compound & space group & method & remark & result & measured \\
\hline
MgWO4 & No. 13 & hybrid DFT (HSE06) & - & optical dielectric constant 3.66; index of refraction 1.91; birefringence 0.156; reflectivity below the band gap 0.098; optical polarizability 8.20 Å³ per formula unit & refractive index = 1.988 (at 633 nm, least principal value, prism coupler) \\
LaP3O9·3H2O & No. 174 & DFT (r2SCAN) & - & optical dielectric constant 2.53; ionic dielectric constant 3.95; index of refraction 1.59; birefringence 0.054; reflectivity below the band gap 0.052; optical polarizability 19.4 Å³ per formula unit & - \\
Ge3As2Se6 & R-3m & r2SCAN and r2SCAN+rVV10 & has imaginary modes & optical dielectric constant 40.6; index of refraction 6.37; birefringence 1.865; reflectivity below the band gap 0.531; optical polarizability 54.7 Å³ per formula unit; max. polar LO freq. 228 cm^-1 & - \\
GeSi2Se6 & No. 15 & hybrid DFT (HSE06) & - & optical dielectric constant 6.39; index of refraction 2.53; birefringence 0.170; reflectivity below the band gap 0.188; optical polarizability 35.9 Å³ per formula unit & - \\
β-Rb2CO3 & - & hybrid DFT (HSE06) & - & optical dielectric constant 2.25; index of refraction 1.50; birefringence 0.098; reflectivity below the band gap 0.040; optical polarizability 7.81 Å³ per formula unit & - \\
quartz-type BAsO4 & No. 152 & DFT (r2SCAN) & - & optical dielectric constant 3.07; ionic dielectric constant 3.51; index of refraction 1.75; birefringence 0.036; reflectivity below the band gap 0.075; optical polarizability 6.05 Å³ per formula unit & BAsO4 (tetragonal, I-4): refractive index = 1.68 (at 589 nm) \\
Cr(BF4)2 & C2/c & r2SCAN+U and HSE06 & - & optical dielectric constant 1.87; ionic dielectric constant 2.18; index of refraction 1.37; birefringence 0.032; reflectivity below the band gap 0.024; optical polarizability 7.18 Å³ per formula unit & - \\
SrCo(AsO4)(OH) & P212121 & hybrid DFT (HSE06) & - & optical dielectric constant 3.17; index of refraction 1.78; birefringence 0.020; reflectivity below the band gap 0.079; optical polarizability 10.6 Å³ per formula unit & - \\